| Compound | Space group | Case | experiment | Method | Remark | Formation energy per atom [eV atom⁻¹] |
|---|---|---|---|---|---|---|
| Sr2Pd5AuGa2 | P4mm | - | - | DFT-PBEsol | - | -0.59 |
| SnRbTe2S | P-1, triclinic | - | - | vdW-DF3-opt1 | doubtful: it includes the strain energy of another functional's geometry | -0.59 |
| Ti2NbTe5Se | Cm, monoclinic | - | - | SevenNet-0 (machine-learned potential) | doubtful: it includes the strain energy of another functional's geometry | -0.72 |
| Ni3Y2 | Cmce, orthorhombic | - | - | DFT-HSE06 | doubtful: it includes the strain energy of another functional's geometry | -0.37 |
| Sn3Te2S4 | - | sheet | - | TPSS | - | -0.34 |
| Li4Tl2Al2Se3S5 | P1 | - | - | DFT-PBEsol | - | -0.91 |
| SrCaY4O8 | Amm2 | - | - | DFT-PBEsol | - | -3.44 |
| Sn3Pb3Cd2S8 | Pmm2, orthorhombic | - | - | PET-OMat-S (machine-learned potential) | - | -0.47 |
| Pt4Rh7Ru | P-3m1, trigonal | - | - | MACE-MPA-0 (machine-learned potential) | - | -0.01 |
| CdZnAg2Sc4 | C2/m, monoclinic | - | - | PET-OMat-S (machine-learned potential) | - | -0.31 |
| PtNi2CuAl4 | P4mm | - | - | DFT-PBEsol | - | -0.63 |
| HCdOF | Pmn2_1, orthorhombic | - | - | r2SCAN+rVV10 | - | -1.71 |
| Fe4As4Sb3P | Cm, monoclinic | - | - | DFT-HSE06 | doubtful: it includes the strain energy of another functional's geometry | 0.14 |
| Al4CoIr2 | R-3m, rhombohedral | - | - | optB86b-vdW | doubtful: it includes the strain energy of another functional's geometry | -0.75 |
| MgTaGe | P4/nmm | - | - | DFT-r2SCAN | - | -0.29 |
| Au8Sb | I4/mmm, tetragonal | - | - | MS0 | doubtful: it includes the strain energy of another functional's geometry | 0.04 |
| Cu2RuY8 | C2/m, monoclinic | - | - | WC | doubtful: it includes the strain energy of another functional's geometry | -0.14 |
| Rb2KTa3O9 | P3m1 | - | - | DFT-PBEsol | - | -2.68 |
| MoRh2O6 | P4_2/mnm, tetragonal | - | - | DFT-r2SCAN | - | -1.43 |
| Zn2Cd2Se3Te | Pm, monoclinic | - | - | WC | doubtful: it includes the strain energy of another functional's geometry | -0.54 |
| Pt3S2Se4 | - | sheet | - | DFT-PBEsol | - | -0.38 |
| PdPtHf4 | P4/mmm, tetragonal | - | - | DFT-PBEsol | - | -0.63 |
| PtNd | Cmcm, orthorhombic | - | PtNd (Pnma): formation enthalpy = -208.8 kJ/mol, or -1.082 eV/atom (direct synthesis calorimetry at 1477 K) | DFT-r2SCAN | - | -1.26 |
| Ag6RbCsTe4 | C2/m, monoclinic | - | - | DFT-PBEsol | - | -0.28 |